At the rev-vdW-DF2 level, cubic TiCo2Si [Fm-3m] shows a magnetization M of 0.50 μB/atom. When it is measured, the saturation moment per atom is 0.4725 μB (polycrystal, 2 K, SQUID-VSM saturation magnetization).